Simulation summary

According to Stillinger-Weber (force field), Hg4S2TeSe [P-4m2, No. 115] (+3.6% biaxial strain in the (110) plane, other dimensions held) has an energy difference ΔE with respect to the unstrained lattice of 25.59 meV atom⁻¹ and an average in-plane normal stress (+ tensile, − compressive) of 3.845 GPa. At the DFT (PBEsol) level, CsScI4 [Cmmm] (remark: doubtful) shows a harmonic average of the effective mass of holes over crystal directions of 0.777 mₑ. According to rigid-ion Morse (force field), anatase-type stannic oxide (+3% uniaxial strain along [001]) has an atomic volume of 13.4 Å³ per atom. As measured, unstrained SnO2 (P42/mnm) has a volume of 11.97 Å³/atom (diffraction). At the PET-OMat-S+D3(BJ) (machine-learned potential) level, CaMgAsI [Pmm2, No. 25] (remark: without LO-TO splitting) shows a maximum zone-center phonon frequency (no LO-TO splitting) of 341 1/cm. According to DFT (PBEsol), Ni3Cu4 [I4/mmm, No. 139] (at 12 GPa) has a near-Fermi-level density of states (DOS, window half-width ≈ 0.2 eV) of 0.854 states/eV per atom, a DOS spin polarization near EF of -38.48 % and a highest spin magnetic moment among all atomic sites of 0.364 Bohr magnetons. According to DFT (PBEsol), α-quartz silicon dioxide [P3_121, No. 152] has an atomic volume of 12.8 Å³ per atom. In experiments on it, the volume is 12.56 Å³/atom (298 K, diffraction). At the DFT (PBEsol) level, KSrCO3F [P-6m2] (-1% biaxial strain in the (0001) plane) shows an energy difference ΔE with respect to the unstrained lattice of 1.292 meV atom⁻¹ and an average in-plane normal stress (+ tensile, − compressive) of -1.350 GPa. According to revTPSS, LaH2F [P4/mmm, No. 123] has a harmonic average of the effective mass of holes over crystal directions of 0.714 mₑ. At the DFT-LDA level, WGeSi [Cm] (+1% uniaxial strain along [010]) shows an atomic volume of 14.0 Å³ per atom. According to DFT (PBEsol), W8CoNiSi2 [P422, No. 89] (-3% biaxial strain in the (001) plane) has a unit-cell edge length a of 5.729 Å, a c lattice constant of 4.960 Å, a D_calc of 16.77 g/cc, a ⟨dNN⟩ of 2.468 Å, a minimum distance from Co to its nearest neighbors of 2.465 Å and a largest Co–ligand distance in the first coordination shell of 2.480 Å. According to DFT (PBE), RuNi2Si6 [P-3m1, No. 164] has a near-Fermi-level density of states (DOS, window half-width ≈ 0.2 eV) of 0.255 states/eV per atom. At the r2SCAN meta-GGA level, K4ZnP2 [R-3m, No. 166] shows an electron effective mass of 0.30 mₑ. According to DFT (PBE), C14 Laves phase NbFe2 [P6_3/mmc, No. 194] has a near-Fermi-level density of states (DOS, window half-width ≈ 0.4 eV) of 1.377 states/eV per atom, a DOS spin polarization near EF of -5.81 % and a highest spin magnetic moment among all atomic sites of 1.377 Bohr magnetons. At the DFT (PBEsol) level, δ′-niobium mononitride (-2% biaxial strain in the (10-10) plane) shows an atomic volume of 10.1 Å³ per atom. Measurements on unstrained NbN (P63/mmc) find a volume of 10.55 Å³/atom (diffraction). At the DFT (PBEsol) level, AlB2N3 [P6_3/mmc, No. 194] shows a theoretical direct band gap of 2.361 eV. According to DFT (PBE), delta-TaNi3 (-3.6% uniaxial strain along [010], other dimensions held) has a ⟨dNN⟩ of 2.467 Å, a minimum distance from Ni to its nearest neighbors of 2.464 Å and a largest Ni–ligand distance in the first coordination shell of 2.683 Å. At the r2SCAN meta-GGA level, B2 MnZn [Pm-3m] (+0.8% biaxial strain in the (001) plane) shows an atomic volume of 14.1 Å³ per atom. Experiment gives unstrained MnZn (Pm-3m) a volume of 14.47 Å³/atom (diffraction). According to DFT (PBE), löllingite (iron diarsenide) has a unit-cell edge length a of 5.304 Å, a b-axis length of 5.989 Å, a c lattice constant of 2.886 Å, a D_calc of 7.451 g/cc and a ⟨dNN⟩ of 2.361 Å. Experiment gives it a = 5.291, b = 5.987, c = 2.88 Å (powder XRD, on the paper's own axes) and a density of 7.4 g/cm³ (loellingite). At the PBE+D4 level, BiSbSe3 [R3m, No. 160] shows a K0 of 43 GPa. According to DFT (PBEsol), ilmenite LN has a formation energy from the elements of -2.61 eV/atom. In experiments on LiNbO3 (R3c), the formation enthalpy is -1338 kJ/mol. At the DFT (PBE) level, WSSe [P-3m1, No. 164] shows a theoretical Eg of 0.72 eV. In experiments on WSSe (P3m1), the optical gap is 1.84 eV (film, 1 layer, photoluminescence band centre). According to DFT (PBEsol), lithium hexafluorozirconate [P-31m, No. 162] (+1% biaxial strain in the (0001) plane) (remark: doubtful) has a minimum distance from F to its nearest neighbors of 2.020 Å and a largest F–ligand distance in the first coordination shell of 2.030 Å. According to r²SCAN+D3(BJ), TaMoSn2S8 [Pmm2] (+0.5% biaxial strain in the (010) plane) has an atomic volume of 21.3 Å³ per atom. At the DFT (PBEsol) level, WRh3 [P6_3/mmc, No. 194] shows a D_calc of 14.75 g/cc, a ⟨dNN⟩ of 2.674 Å, a unit-cell edge length a of 5.440 Å, a c lattice constant of 4.329 Å and a Rh-site bond length averaged over the 12 nearest neighbours of 2.697 Å. In the lab, WRh3 (P63/mmc) shows a = 5.453, c = 4.35 Å (MgCd3 type, ordered by annealing at 1200 C, X-ray diffraction).